DFT results

Crystal & Symmetry & Theory & Calculated band gap [eV] & experiment \\
\hline
orthorhombic AlGa$_2$N$_3$ & Imm2 & PBEsol & 2.44 & AlGa2N3 (alloy, P63mc): band gap = 4.09 eV (film, photoluminescence peak) \\